{"compound": "Ti4PdPt3Si4", "space_group": "P-43m", "method": "rSCAN", "calculated VBM–CBM gap [eV]": 1.02}
{"compound": "GaAlNAs", "space_group": "P3m1", "system": "neutral Ga vacancy (4-fold site), 32-atom cell, from the pure elements", "method": "RPBE", "remark": "doubtful: it includes the strain energy of another functional's geometry", "E_f [eV]": -1.01}
{"compound": "Ti4VCN4(001) surface", "space_group": "Immm", "system": "14.9-Å-thick slab", "method": "r2SCAN", "density of states N(E) averaged over approximately E_F ± 0.2 eV [states/eV per atom]": 0.382}
{"compound": "α-quartz SiO2", "method": "rigid-ion Morse (force field)", "volume [A^3/atom]": 12.7, "experiment": "volume = 12.55 Å³/atom (diffraction)"}
{"compound": "InGa5Te6", "space_group": "Cm", "method": "rev-vdW-DF2", "average electron effective mass [m_0]": 0.13}
{"compound": "Si5C", "space_group": "P3m1", "system": "B(C) center, 1 of 4 replaced", "method": "PET-OMAD-S (machine-learned potential)", "substitutional energy [eV]": -0.93}
{"compound": "SrMn2As2", "space_group": "P-3m1", "system": "V(As)⁰ center, (0001) biaxial strain ε = -1.6% (indexed on the ordered crystal's axes), 30 atoms per cell, elemental reference states", "method": "LDA", "remark": "doubtful: it includes the strain energy of another functional's geometry", "E_f [eV]": 4.00}
{"compound": "Li6TeO6", "space_group": "R-3", "method": "PBE", "volume [A^3/atom]": 10.6, "experiment": "volume = 9.70 Å³/atom (diffraction)"}
{"compound": "D023 HfAl3", "space_group": "I4/mmm", "system": "(100) surface, 10.0 Å film", "method": "PBE", "vacuum work function [eV]": 4.26}
{"compound": "SnGe2", "space_group": "Cm", "method": "PBEsol", "volume [A^3/atom]": 26.7}
{"compound": "wurtzite GaAs(10-10) surface", "space_group": "P6_3mc", "system": "14.1-Å-thick slab", "method": "PET-MAD-S 1.6 (machine-learned potential)", "surface formation energy [J m-2]": 0.59, "experiment": "GaAs (zinc-blende, F-43m): surface energy = 0.86 J/m² ((110) face)"}
{"compound": "AgInTe2", "space_group": "R3m", "system": "(11-20) surface, 7.0 Å film", "method": "PBE", "calculated E_g (direct) [eV]": 0.566, "experiment": "bulk AgInTe2 (I-42d): smallest direct gap = 1.12 eV (300 K, absorption)"}
{"compound": "NbTi(100) surface", "space_group": "Cmmm", "system": "8.1-Å-thick slab", "method": "LDA", "vacuum work function [eV]": 3.18}
{"compound": "PtNiSn2", "space_group": "Pnnm", "system": "(010) surface, 3.5 Å film", "method": "PBE", "surface formation energy [J m-2]": 0.93}
{"compound": "NbRu2Al", "space_group": "P4/mmm", "system": "V(Ru)⁰ center, 32-atom supercell, referenced to the pure elements", "method": "LDA", "E_f [eV]": 2.36}
{"compound": "Ti4TaNb2Al9", "space_group": "Pmmm", "system": "Ta(Nb)⁰ center (site 1 of 2), 32-atom supercell, referenced to the pure elements", "method": "PET-OMat-S (machine-learned potential)", "E_f [eV]": 0.19}
{"compound": "Na4Cl3Br", "space_group": "Immm", "system": "Mg substituting for Na (site 1 of 3), under -0.75% of biaxial strain in the (100) plane, 25% Mg", "method": "PBEsol", "remark": "doubtful", "net spin magnetisation per cell [μB]": 0.113, "largest on-site spin moment [μB]": 0.019}
{"compound": "CuPt-ordered InAs0.5Sb0.5(11-20) surface", "system": "6.7-Å-thick slab", "method": "PET-OMAD-S (machine-learned potential)", "surface formation energy [J m-2]": 0.46}
{"compound": "MoVS4", "space_group": "P-6m2", "system": "v(S)⁰ center (next to 3 V), 24-atom simulation cell", "method": "PBE+D3(BJ)", "density of states N(E) averaged over approximately E_F ± 0.4 eV [states/eV per atom]": 0.240}
{"compound": "monoclinic HfO2", "space_group": "P21/c", "system": "(001) surface, 7.8 Å film", "method": "PBEsol", "conduction band minimum below the vacuum level [eV]": 3.09, "experiment": "HfO2 (phase not stated): electron affinity = 2.5 eV"}
{"compound": "PtPd5Si3", "space_group": "Amm2", "system": "neutral Si-on-Pd antisite (site 2 of 3), 36-atom cell", "method": "PBE", "density of states N(E) averaged over approximately E_F ± 0.4 eV [states/eV per atom]": 0.234}
{"compound": "ordered In0.5Al0.5As0.5Sb0.5(11-20) surface", "space_group": "P3m1", "system": "8.7-Å-thick slab", "method": "PET-MAD-S 1.6 (machine-learned potential)", "surface formation energy [J m-2]": 0.53}
{"compound": "TiS2", "space_group": "I41/amd", "system": "neutral S interstitial, 24-atom cell", "method": "PBEsol0", "remark": "doubtful: the step to a band edge, which was taken from another method's bands, may not hold here", "calculated largest E_g near the Fermi energy [eV]": 1.221, "calculated E_LUMO − E_HOMO [eV]": 1.221, "experiment": "undoped TiS2 (P-3m1): band gap = 0.2 eV (approximate, degenerate semiconductor)"}
{"compound": "LiAg3H4F8", "space_group": "R-3m", "method": "PBEsol", "remark": "doubtful", "hole effective mass (harmonic mean over directions) [m_0]": 7.369}